Computed values

compound; symmetry; expt.; functional; volume [Å³/atom]
Ga2AlP3; P3m1; -; CHGNet 0.3.0 (machine-learned potential); 20.9
NbIrGe; Pnma; volume = 15.52 Å³/atom (diffraction); MACE-MPA-0 (machine-learned potential); 15.7
AlB3N4; Imm2; -; PBE+D3(BJ); 10.3
CdHgSeTe; P3m1; -; PBEsol; 31.4